First-principles data

Task: estimate the r2SCAN result for ZrNbMoN5 (C2/m).
Answer: volume 13.3 Å³ per atom

Q: What does r2SCAN give for Ti2TaVN6 (Cmcm)?
A: The volume is 11.2 Å³ per atom.

Q: What does r²SCAN+rVV10 give for Li2Ba4MgIrO6F6 (I4/mmm)?
A: The volume is 12.9 Å³ per atom.

Q: What does r2SCAN give for Cs2InBi (Ibca)?
A: The volume is 48.7 Å³ per atom.

Task: estimate the r2SCAN result for CaPd5C3 (P-3).
Answer: volume 14.1 Å³ per atom

Q: What does r2SCAN give for Ti2RhCu2Ge2Si2 (Cmce)?
A: The volume is 14.3 Å³ per atom.

Q: What does r²SCAN+rVV10 give for TiGeNbTe4 (Cm)?
A: The volume is 26.1 Å³ per atom.

When SrGa2Ge2O8 (P21/c) is measured, the volume is 14.67 Å³/atom (diffraction).
Q: What does r2SCAN give for SrGa2Ge2O8 (P21/c)?
A: The volume is 14.8 Å³ per atom.